GaAlSb2 in R3m, +1.5% biaxial strain in the (0001) plane, other dimensions held
functional: PET-MAD-S 1.6 (machine-learned potential)
lowest Γ-point phonon frequency excluding acoustic modes (imaginary reported as negative): 46.81 cm-1

Y2CdSe4 in Fd-3m, at 2 GPa
functional: PBEsol0
theoretical Eg^dir: 2.021 eV

WPCl, two-dimensional structure, +1% biaxial strain in its plane
functional: GGA-PBEsol
remark: doubtful
ionization potential: 6.4 eV

In8SnSiO16 in P-1, at 6 GPa
functional: GGA-PBEsol
mean atomic volume: 13 Å³ per atom

ScPb2NbO6 in P4/mmm
functional: r²SCAN
mean atomic volume: 13 Å³ per atom

WMoS4 in P-6m2
functional: rSCAN
theoretical Eg^dir: 1.693 eV
experimental value: Mo0.5W0.5S2 (alloy, P63/mmc): smallest direct gap 1.86 eV (300 K, A exciton transition energy, exciton binding not added)

PbSi4CGe4 in R3m
functional: GGA-PBEsol
density: 5.071 g/cm³
average nearest-neighbour interatomic distance: 2.295 angstrom
a-axis length: 3.532 angstrom
c lattice constant: 56.55 angstrom
average distance from the Pb site to the atoms in its nearest-neighbour shell: 2.466 angstrom

CaAu2In in Fm-3m
functional: PET-OMAD-S (machine-learned potential)
lowest Γ-point phonon frequency excluding acoustic modes (imaginary reported as negative): 53.74 cm-1

rutile MoO2 in P42/mnm, at 5 GPa, started as P-421m
functional: GGA-PBE
mean atomic volume: 11 Å³ per atom
experimental value: MoO2 (P42/mnm) at ambient pressure: volume 11.02 Å³/atom (diffraction)

Nb4CN3 in Cm
functional: MACE-MPA-0 (machine-learned potential)
formation energy per atom: -0.8 eV/atom

CuMnO2 in C2/m, +3.6% shear strain between [001] and [010]
functional: GGA-PBEsol
remark: not the ground state
average nearest-neighbour interatomic distance: 1.848 angstrom
shortest O–X distance (X in the first shell): 1.823 angstrom
maximum distance from O to its first-shell neighbors: 1.937 angstrom

TaMoCuAl5 in P4/mmm, -1% biaxial strain in the (001) plane
functional: r²SCAN
theoretical bandgap energy: 0.0 eV

AuFeOS in R3m, -1.2% biaxial strain in the (0001) plane
functional: r²SCAN
remark: doubtful: the average over energy may be far from the value at the Fermi level itself, and can even change the other way
N(E) within ~0.2 eV of EF: 0.362 states/eV per atom
mean carrier speed at the Fermi energy: 3.572 10⁵ m/s
spin polarization near EF: -18.84 %

Fe2CoPt in Immm
functional: DFT-LDA
net magnetization: 1.9 Bohr magnetons per atom

YTaO4 in P-4m2
functional: r2SCAN+D3(BJ)
theoretical bandgap energy: 2.9 eV
experimental value: YTaO4 (phase not stated): optical gap 5.1 eV (absorbance spectrum)

CsRbSnF6 in P3m1, on the lattice of CsRbTiF6
functional: PBE0
theoretical bandgap energy: 8.6 eV

alpha-quartz SiO2 in P3221
functional: MACE-MPA-0 (machine-learned potential)
GH: 42.37 GPa
VRH Young's modulus: 90.56 GPa
elastic tensor component C11: 86.01 GPa
elastic tensor component C12: 1.30 GPa
elastic tensor component C13: 12.15 GPa
elastic tensor component C33: 93.15 GPa
experimental value: shear modulus 44.3 GPa (295 K, Voigt-Reuss-Hill average of measured elastic constants), Young's modulus 76 GPa (quartz, single crystal, whisker, tensile along whisker axis), C11 86.05 GPa (alpha quartz, single crystal), C12 7 GPa (α quartz, single crystal), C13 11.93 GPa (α-quartz), C33 107.2 GPa (α-quartz, 298 K, constant electric field)

K4CrPtF12 in R-3m, +1.5% biaxial strain in the (0001) plane
functional: HSEsol
net magnetization: 0.1 Bohr magnetons per atom

TiCl4 in P2/c
functional: PBE+D3(BJ)
remark: doubtful
electron effective mass m*: 3.77 m₀

Ta2WMoSi8 in Cmm2
functional: SCAN
formation energy per atom: -0.3 eV/atom

W2O3S3 in Cmm2, -0.5% uniaxial strain along [010]
functional: PBE+D3(BJ)
energy relative to the unstrained structure: 0.063 meV atom⁻¹
uniaxial stress σ (positive in tension): -0.129 GPa

cubic KCaF3
functional: RPBE
theoretical bandgap energy: 6.2 eV
experimental value: KCaF3 (Pnma): band gap 10.86 eV

InGaAlP3 in Imm2, +2% biaxial strain in the (001) plane, other dimensions held
functional: PBE+D3(BJ)
theoretical Eg^dir: 1.278 eV

CdTe, +1% biaxial strain in the (111) plane
functional: GGA-PBEsol
a-axis length: 6.496 angstrom
density: 5.818 g/cm³
average nearest-neighbour interatomic distance: 2.806 angstrom
shortest Te–X distance (X in the first shell): 2.806 angstrom
maximum distance from Te to its first-shell neighbors: 2.815 angstrom
lattice strain Δd/d0 of the (111) planes: -0.818 %
experimental value: unstrained CdTe (F-43m): density 5.9 g/cm³ (298 K); unstrained CdTe (zincblende, F-43m): a = 6.48 Å (300 K)

Sr2ZrSnO6 in Fm-3m
functional: GW (G0W0 from PBE)
theoretical Eg^dir: 5.737 eV

Li2PbWO6 in P4/m, on the lattice of Li2TiWO6
functional: GGA-PBEsol
average nearest-neighbour interatomic distance: 1.949 angstrom
avg. NN distance at the Pb site (6 neighbors): 2.039 angstrom

Li2PdSe2 in Immm
functional: r²SCAN
mean atomic volume: 21 Å³ per atom

InAlO3 in P63/mmc, +0.75% biaxial strain in the (0001) plane
functional: PET-OMAD-S (machine-learned potential)
mean atomic volume: 11 Å³ per atom

Sr2ZrTiO6 in I4/m, -2.25% uniaxial strain along [110]
functional: GGA-PBEsol
energy relative to the unstrained structure: 5.770 meV atom⁻¹
uniaxial stress σ (positive in tension): -6.292 GPa

ZrSi5C3Ge3 in P3m1
functional: SevenNet-0 (machine-learned potential)
GH: 26.44 GPa
VRH Young's modulus: 73.69 GPa
elastic tensor component C11: 140.6 GPa
elastic tensor component C12: 77.85 GPa
elastic tensor component C13: 108.7 GPa
elastic tensor component C33: 220.5 GPa

CGeSi4 in Imm2, +1.5% uniaxial strain along [100]
functional: WC
theoretical bandgap energy: 0.0 eV

CdS in P63mc
functional: r²SCAN
lowest Γ-point phonon frequency excluding acoustic modes (imaginary reported as negative): 33.50 cm-1
mean high-frequency relative permittivity: 5.452
zero-frequency electronic refractive index (directional average): 2.335
experimental value: CdS (hexagonal, P63mc): electronic permittivity 5.3 (298 K); CdS (wurtzite, P63mc): refractive index 2.529